Compound & Space group & System & Method & Atomic volume [Å³/atom] & experiment \\
\hline
C$_4$HN$_5$ & P2$_1$/c & at 2 GPa & r2SCAN+D3(BJ)-ATM & 11.1 & C4HN5 (P21/c) at ambient pressure: volume = 12.72 Å³/atom (200 K, diffraction) \\